Simulation summary

Ga-doped InP (F-43m, 6.25% of In sites substituted, 1.2×10²¹ cm⁻³), periodically arranged neutral impurities, cell dimensions from r2SCAN+rVV10 for the undoped crystal, no spin-orbit interaction / LAK on r2SCAN geometries (remark: not checked against measurements) / conduction band velocity normalized to the undoped band's at the level one electron per dopant would reach (corrected for the dopant array's band folding) 1 / unfolded CB spectral weight at EF assuming 1 e⁻ per dopant 93 % / Ga character of the conduction band at the Fermi level corresponding to one electron per dopant 6.0 % / wavefunction weight of the undoped conduction band on the replaced atom, at the nominal Fermi level for one electron per impurity atom 3.7 %
surface-hydroxylated α-Al2O3(0001) with bridge-bonded OH at an areal density of 15.3 nm⁻², band of the bend of OH bonded to two Al (the 2nd highest in wavenumber of 3 such; 5 modes per cell) at the reacting site after the step O-H* + (O)2MoF4* → (O)3MoF3* + HF (earlier: MoF6 binds at O-H and loses F as HF, then the grafted group loses F as HF to another O-H), computational cell 1.4 nm² in area / r2SCAN+rVV10 (remark: such values missed their lab check in r2SCAN+rVV10; the product may have lower forms) / intensity-weighted centroid of the harmonic frequencies 907 cm-1 / harmonic freq. (deuterated, H → D) 692 cm-1
Ga3AlP4 (space group P-43m), Nb on Ga's site, an ordered alloy / HSE (remark: less sure for a partly filled d or f shell) / trap level Et − Ev (1+/0) 0.70 eV / trap depth Ec − Et (1+/0) 1.59 eV
aqueous oxidation of the Si-P bond of SiH2(OH)-PH2 (a cluster model of phosphorus-doped silicon) by H2O2 with F⁻, 3 further explicit H2O molecules, [etchant] 1 M, preassociated, alternative path, multistep oxidation pathway / DLPNO-CCSD(T)/CBS//B3LYP-D4 plus ωB97M-V/SMD solvation (remark: this method missed its lab check) / ΔG‡ at 25 °C (maximum rise in G from the reactants or any prior minimum) 66.7 kJ/mol
a-InZnO (In:Zn = 2:1), O atom (bonded to 4 In; 3.15 Å from the defect) at interstitial H (charge +1; as a hydroxyl; nearest metals In at 2.7 Å, In at 2.8 Å, Zn at 2.8 Å, In at 2.9 Å and In at 3.1 Å) / r²SCAN (remark: not checked against measurements; a learned potential made the glass; without the cell's charged background, about 0.2 eV higher per unit of positive charge; with the core hole its sign may differ) / initial-state O 1s core-level binding energy shift relative to the O average in the defect-free film 0.09 eV / initial-state oxygen 1s core-electron binding energy minus that of the same atom without the defect 0.15 eV
amorphous phase of La2O3, reaction La-O + HBr → La-Br + H-O of one molecule with one La-O bond, at one 2.53 Å bond picked for a low transition state, with the attacked La bonded to 6 O, and the leaving O to 4 La at angles of 98°, 106° and 139° to the bond, in the product / r2SCAN+rVV10 (remark: a learned potential made the glass; other bonds change too; the molecule falls apart with no barrier; the attacked bond doesn't fully break) / net charge on the attacked La by Bader partitioning 2.08 e / QTAIM charge of the leaving O atom -1.36 e / Bader charge on the Br atom of the molecule -0.75 e / net Bader charge on the transferring H 0.59 e
wurtzite gallium nitride, (F_i–Mn_Ga) defect complex, charge +2, spin 1/2, about Cs symmetry, nucleus: Ga with 4 N at 1.90 to 2.03 Å, 3.51 Å from the atom with the most spin / r2SCAN on HSE06 geometries (remark: may be spin-contaminated; the isotropic part lacks core polarization; in a test radical the isotropic part was over 25% off the all-electron value) / gallium-69 contact hyperfine constant 26.8 MHz / axial hyperfine coupling constant b of ⁶⁹Ga (with A∥ = a + 2b) -0.99 MHz
dissociation of adsorbed SiHCH3 into adsorbed CH3 and SiH on the (110) surface of tetragonal MoSi2, Mo/Si-terminated / rev-vdW-DF2 (remark: this method missed its lab check) / activation energy (Ea) relative to the adsorbed reactant state 1.01 eV
oxygen vacancy (V_O) in amorphous gallium zinc oxide with Ga:Zn = 1:1, site-averaged / HSE06 (relaxed in HSE06) + transition-state theory with r2SCAN prefactors (remark: a learned potential made the glass; not checked against measurements; leaves out hops that are too fast for the theory, which lowers the mean) / log10(k/s⁻¹) for the lowest-barrier vacancy jump at 250 °C, q = +2 5.1 / log10(k/s⁻¹) for the lowest-barrier vacancy jump at 400 °C, q = +2 6.8
H_ad–Y_Mo complex, free-standing 2H-phase MoS2 single layer / rev-vdW-DF2 (remark: the same atoms are lower as another defect; not checked against measurements) / binding energy for neutral defects (energy cost of separating the pair) 1.54 eV
Ni(Me-amd) adsorbed on Al-terminated NiAl(100), Me-amd: N,N'-dimethylacetamidinate / rev-vdW-DF2 / net adsorbate charge (Bader partitioning of the electron density) -3.40 e / work function shift on adsorption at 1 adsorbate per 1.0 nm² -0.47 eV / upper end of the adsorbate's harmonic vibrational spectrum 3007 cm-1
pristine Al(111), band of the umbrella of CH3 bonded to C (3 modes per cell) at the reacting site after the step Ru(dmbd)(CO)3 → Ru(dmbd)(CO)2* + CO* (dmbd = 2,3-dimethylbutadiene), computational cell 1.1 nm² in area / r2SCAN+rVV10 (remark: such values missed their lab check in r2SCAN+rVV10; the product may have lower forms) / intensity-weighted centroid of the harmonic frequencies 1382 cm-1
α-quartz SiO2(10-10) with 7.6 vicinal silanols per nm², reaction O-H* + InMe3 → O-InMe2* + CH4 (first ligand exchange), 1.31 nm² cell / transition-state theory on r2SCAN+rVV10 (remark: this method missed its lab check on barriers) / log10 of the rate coefficient in s⁻¹ for crossing the barrier out of the adsorbed state at 400 °C 10.2
amorphous Si28B6P4O75 (BPSG, 3 B : 2 P : 14 Si), reaction B-O + HBr → B-Br + H-O of one molecule with one B-O bond, local environment of one typical 1.36 Å bond: 3 O around the attacked B, 1 B and 1 Si around the departing O, with a 137° bond angle at the latter / r2SCAN on r2SCAN+rVV10 geometries (remark: not checked against measurements; the glass is a bond-switching model) / pre-reactive complex energy relative to the separated reactants (free molecule and empty glass) 0.48 eV
amorphous indium gallium zinc oxide with an atomic ratio of In:Ga:Zn = 2:1:3, O atom (bonded to 4 Zn; 3.29 Å from the defect) at interstitial H (charge -1; as a hydroxyl; nearest metals Zn at 2.3 Å, In at 2.5 Å, Zn at 2.6 Å, In at 2.8 Å and In at 2.8 Å) / HSE06 on r2SCAN geometries (remark: such values missed their lab check; a learned potential made the glass; it may ionize in a larger cell; metals trap two of the electrons, and in HSE06 such forms are almost never as stable as charge +1) / ¹⁷O quadrupolar coupling constant C_Q -2.87 MHz
outward F diffusion at NiSi(010) (Ni/Si termination), axis order b < a < c, weakest-bound atom of the adsorbed F layer, 5.2 nm⁻² or 3 per cell, with the others on the surface, most stable site (depth 2.15–4.3 Å) to most stable site (depth ≤ 2.15 Å) / rev-vdW-DF2 (remark: not checked against measurements; a whole plane shifted sideways, so it may depend on the slab's size) / Ea (overall, without ZPE) 0.90 eV / change in the energy barrier on including zero-point energy -0.02 eV / kinetic prefactor (300 °C) 5.6e+12 s⁻¹
amorphous indium gallium zinc oxide with an atomic ratio of In:Ga:Zn = 1:2:1, O atom (bonded to 1 In, 1 Ga and 1 Zn; 3.72 Å from the defect) at interstitial H (charge -1; as H on metal; nearest metals Ga at 1.7 Å, In at 2.1 Å, Zn at 3.5 Å, Ga at 3.6 Å and Ga at 3.8 Å) / HSE06 on r2SCAN geometries (remark: such values missed their lab check; a learned potential made the glass; usually not the lowest form at this charge; includes a lasting rearrangement of the glass) / ¹⁷O quadrupolar coupling constant C_Q 3.86 MHz
gallium antimonide (space group F-43m) / RPBE / cell length a 6.283 Å [measured: a = 6.096 Å (zincblende, 300 K)]
atomic N on Cl-precovered Ru(0001) (5.9 Cl/nm²), slab area 1.02 × 10⁻¹⁴ cm² per cell / rev-vdW-DF2 (remark: this method missed its lab check on clean surfaces) / E_f (vs. NH3(g), H2(g)) 0.18 eV / adsorption energy penalty vs. the clean surface (positive = weaker binding) 0.55 eV
V_O–F complex near the Si(001)/Si4O5N2 interface, in the silicon, 0.6 Å away from interface 2 / HSE (remark: one site in one model; shallow levels aren't counted) / stable charge state at the Si VBM 1 e / q at EF = E_CBM of Si -1 e
zinc-blende InP (space group F-43m), Ta on In's site, net spin 0 μB at charge +2 and 1 μB at charge +1 / r²SCAN (remark: from an extrapolated curve; such barriers missed their lab check, and real ones can be far lower) / electron capture barrier Eb (classical, CCD, initial charge state q = +2) 0.49 eV
(2×1)-O on Mo(110), 0.5 ML, threefold hollow adsorption, band of the rock of CH3 bonded to N (mixed with the antisymmetric N-C stretch of CH3 bonded to N; the 3rd highest in wavenumber of 4 such; 2 modes per cell) at the reacting site after the step SiMe3(NMe2) → SiMe3* + NMe2*, computational cell 1.1 nm² in area / GGA-PBEsol (remark: such values missed their lab check in r2SCAN+rVV10; the product may have lower forms) / intensity-weighted centroid of the harmonic frequencies 1062 cm-1
individual Nb adatom at the Ti(0001) B-step with triangular microfacets / transition-state theory on PBEsol (remark: the same calculation in r2SCAN+rVV10 missed its lab check on barriers; the adatom is metastable, as it's lower once it enters or rearranges the surface; the program warned about an electronic state) / edge-diffusion jump rate per path along the base of the step at 25 °C 130000 s⁻¹ / edge-diffusion jump rate per path along the base of the step at 100 °C 3.8e+06 s⁻¹ / edge-diffusion jump rate per path along the base of the step at 250 °C 1.8e+08 s⁻¹ / edge-diffusion jump rate per path along the base of the step at 400 °C 1.6e+09 s⁻¹
additional niobium atom in the amorphous Ru46W28N26 matrix, relaxed from the largest voids, site-averaged / RPBE on r2SCAN geometries (remark: the same calculation in r2SCAN missed its lab check; a learned potential made the glass; the glass settled further at some sites; single hops understate the barrier to diffusion) / activation energy of the lowest-barrier elementary jump 1.21 eV
reactant complex of the gas-phase silylation Cu(dmap)2 + SiH2Cl2 → Cu(SiHCl2)(dmap) + Hdmap, doublet; Hdmap: 1-dimethylamino-2-propanol, dmap: 1-dimethylamino-2-propoxide / PBE0-D3(BJ)//ωB97X-D3(BJ) (remark: not checked against measurements) / enthalpy relative to the separated reactants at 298 K -58.1 kJ/mol
4H-silicon carbide, (F_i–B_C) defect complex, 4H polytype, charge +2, Cs symmetry, local vibrational mode: the highest of 2, mainly a stretch of F-B / PBEsol at r2SCAN's lattice / vibrational frequency in the harmonic approximation 1042 cm-1
wurtzite AlN (space group P63mc), Zr on Al's site next to interstitial N, charge +1, spin 1/2, about C1 symmetry, nucleus: Al with 4 N at 1.79 to 1.86 Å, 1.79 Å from the atom with the most spin / HSE / quadrupole coupling constant CQ(²⁷Al) 5.74 MHz / EFG asymmetry (Vxx − Vyy)/Vzz 0.27 / spin density integrated over the atom's Voronoi cell 0.005 electrons / spin-up minus spin-down s occupation in the atom's PAW sphere -0.002 electrons / site-projected net spin of p character (PAW sphere) -0.004 electrons / d-orbital spin population in the atom's PAW sphere 0.005 electrons
β-Si3N4(0001) (6.0 NH2/nm², 6.0 NH/nm²), surface N atom (bonded to H and Si, and to Si of the adsorbate; donating an H bond to N; level with the adsorbate-free surface's top heavy atom) beside the adsorbed product of the step N-H* + SiH3(NSi2H6) → N-SiH2(NSi2H6)* + H2, adsorbed at a surface density of 0.67 × 10¹⁴ per cm² / PBEsol ΔSCF on r2SCAN+rVV10 geometries (remark: its lab check passed, but had no case like this; the product may have lower forms) / N 1s BE (vs. E_vac of the adsorbate-free surface, one-point calibration to experiment) 401.52 eV / ΔBE(N 1s) vs. the substrate peak 0.97 eV
Sb on Se's site in free-standing monolayer 1T-SnSe2 / r2SCAN+rVV10 (remark: the same atoms are lower as another defect; such values missed their lab check) / trap level Et − Ev (2+/1+) -0.54 eV / trap depth Ec − Et (2+/1+) 1.64 eV / (+2/+1) charge transition level relative to the vacuum level -6.87 eV
the aqueous oxidation of the Si-C bond of SiF3-CH2SiH3 (a cluster model of SiC or SiCO) by H2SO5, 3 further explicit waters, etchant at 1 mol/L, its parts already together, multistep oxidation / LC-ωPBE-D3(BJ)/SMD//B3LYP-D4 (remark: this method missed its lab check; the change with temperature is unreliable; B3LYP-D4 and ωB97M-V disagree, so the saddle may be misplaced) / log10 of the Eyring rate constant per bond (s⁻¹) at 80 °C and 1 M preassociated etchant -13.5 / log10 of the Eyring rate constant per bond (s⁻¹) at 130 °C and 1 M preassociated etchant -11.5
the gas-phase oxygen transfer Ir(hfac)(CO)2 + N2O → IrO(hfac)(CO)2 + N2, hfac: hexafluoroacetylacetonate / transition-state theory with Eckart tunneling on r2SCAN-D4//ωB97X-D3(BJ) (remark: the same calculation in ωB97M-V missed its lab check on rates; a far lower saddle may exist) / decadic logarithm of the reaction rate constant in cm³ per molecule per second at 100 °C in the high-pressure limit -36.7 / decadic logarithm of the reaction rate constant in cm³ per molecule per second at 200 °C in the high-pressure limit -31.7 / decadic logarithm of the reaction rate constant in cm³ per molecule per second at 300 °C in the high-pressure limit -28.5 / decadic logarithm of the reaction rate constant in cm³ per molecule per second at 400 °C in the high-pressure limit -26.2
a parallel bilayer of CdI2-type ZnBr2 on ZrSe2 in AbC AbC stacking, sites lettered from the bottom, anions in capitals, strained to a common lattice / r2SCAN+rVV10 (remark: not checked against measurements) / interlayer distance between facing atomic planes 3.187 Å / potential step (top vacuum minus bottom vacuum) 102.6 mV / rigid-layer compressional mode frequency 29.8 cm-1 / electron transfer from the bottom layer to the top layer -2.46 ×10¹² cm⁻²